Experiment gives unstrained BN (hexagonal, P63/mmc) a band gap of 6.0 eV. Within HSE03, boron nitride (space group #194) (+1.2% equibiaxial strain in (0001)) is found to have a theoretical bandgap of 4.6 eV.
Ga₂Al₂SiO₈ (space group #8) was studied in HSE06@PBE, where its theoretical bandgap equals 5.3 eV.
Within GW (G₀W₀@PBE), AlAsO4 (space group I-4) (-1% uniaxial strain along [001]) is found to have a theoretical bandgap of 7.7 eV.
Experimentally, SrScCuS3 (Cmcm) has a band gap of 2.24 eV (powder, diffuse reflectance). SrScCuS₃ (space group #63) was studied in r2SCAN+rVV10, where its theoretical bandgap equals 1.2 eV.
In experiments on Li2GeO3 (Cmc21), the optical gap is 6.0 eV. Within HSE06@PBE, lithium metagermanate (space group #36) is found to have a theoretical bandgap of 5.6 eV.
Within HSE06@PBE, Rb₃NbSe₄ (space group #121) (pressure: 1.5 GPa) is found to have a theoretical bandgap of 3.1 eV.
Measurements on ZnTe (F-43m) find a band gap of 2.25 eV (zinc blende). Within GW (G₀W₀@PBE), ZnTe (space group F-43m) is found to have a theoretical bandgap of 2.3 eV.
Within DFT (PBEsol), LuAuGe (space group #186) (+1% [0001] uniaxial strain) is found to have a theoretical bandgap of 0.0 eV.
CsTlP2S6 (space group Imm2) (-2.4% biaxial strain in the (100) plane) was studied in PBE0@PBE, where its theoretical bandgap equals 3.5 eV.
Within DFT (PBEsol), Ba₃PbNb₂O₉ (space group #194) (-1% equibiaxial strain in (0001)) is found to have a theoretical bandgap of 2.6 eV.
In experiments on Ni2TlSe2 (I4/mmm), the band gap is 0 eV (metallic, no gap). Ni2TlSe2 (space group I4/mmm) was studied in DFT-LDA, where its theoretical bandgap equals 0.0 eV.
Within DFT (PBEsol), ordered Hf₀.₈Ti₀.₂N (space group #139) (+1% (001) biaxial strain, out-of-plane dimension fixed) is found to have a theoretical bandgap of 0.0 eV.
LaYN2 (space group R-3m) was studied in DFT (PBE), where its theoretical bandgap equals 0.3 eV.
Within GW (G₀W₀@PBE), YAlO3 (space group R-3) is found to have a theoretical bandgap of 6.7 eV.
ordered Sn₀.₅Ge₀.₅O₂ (space group #44) was studied in DFT (PBEsol), where its theoretical bandgap equals 0.6 eV.
Within HSE06@PBE, metatelluric acid (space group #19) is found to have a theoretical bandgap of 3.5 eV.
Within HSEsol, ordered Ge₀.₇Si₀.₃ (space group #160) (+1.6% equibiaxial strain in (101̄0)) is found to have a theoretical bandgap of 0.6 eV.
Within r2SCAN meta-GGA, SiSn (space group Cm) (+0.75% biaxial strain in the (001) plane) is found to have a theoretical bandgap of 0.0 eV.
In experiments on SrHfO3 (cubic perovskite, Pm-3m), the band gap is 6.1 eV. tetragonal perovskite strontium hafnate was studied in DFT (PBEsol), where its theoretical bandgap equals 4.0 eV.
Rb₂SrPbBr₆ (space group #14) was studied in r2SCANh, where its theoretical bandgap equals 3.6 eV.
Within DFT (PBE), NiZnAl₂ (space group #11) (+2% (010) biaxial strain, out-of-plane dimension fixed) is found to have a theoretical bandgap of 0.0 eV.
PtNiGe₂ (space group #31) (+0.5% equibiaxial strain in (001)) was studied in r2SCAN meta-GGA, where its theoretical bandgap equals 0.0 eV.
Nb2WMoS8 (space group P3m1) was studied in GFN1-xTB (tight binding) (remark: doubtful: it relaxed to a cell whose proportions differ from the given one's by over 8%), where its theoretical bandgap equals 0.0 eV.
Within PBE0@PBE, Al3InN4 (space group Pm-3m) (-1% uniaxial strain along [110]) is found to have a theoretical bandgap of 4.0 eV.
In the lab, ZrO2 (P21/c) shows a band gap of 5.5 eV. monoclinic zirconium dioxide was studied in HSE06@PBE, where its theoretical bandgap equals 5.6 eV.
In the lab, KBiS2 (R-3m) shows an optical gap of 1.55 eV (at room temperature, by diffuse reflectance, on a powder). Within GW (G₀W₀@PBE), KBiS2 (space group R-3m) is found to have a theoretical bandgap of 2.1 eV.
Within DFT (PBE), lithium selenate (space group #63) is found to have a theoretical bandgap of 3.5 eV.
Within r2SCAN+rVV10, SrSc2B2O7 (space group R32) is found to have a theoretical bandgap of 4.8 eV.
Within vdW-DF-cx, CoCu₂Al (space group #65) is found to have a theoretical bandgap of 0.0 eV.
Experimentally, MnI2 (P-3m1) has a band gap of 4.4 eV (film, 1 layer, scanning tunnelling microscopy and spectroscopy). CdI2-type manganese iodide (pressure: 8 GPa) was studied in DFT-LDA (remark: not the ground state), where its theoretical bandgap equals 0.0 eV.
Cd₃HgZn₂S₆ (space group #8) (under uniaxial strain of +2.4% in the [100] direction, other dimensions fixed) was studied in r2SCAN meta-GGA, where its theoretical bandgap equals 1.3 eV.
Within DFT (PBE), Sr2RuNbO6 (space group P4/mmm) (+1% biaxial strain in the (001) plane) is found to have a theoretical bandgap of 0.0 eV.